Calculated properties

Compound & Symmetry & Method & Result & expt. \\
\hline
MoO3 & P6/mmm & HISS & calculated band gap 0.00 eV & MoO3 (orthorhombic alpha-MoO3, Pnma): band gap = 3.2 eV \\
Cu₂SnBaP₂ & P-3m1 & DFT-r2SCAN & volume 20.9 Å³ per atom & - \\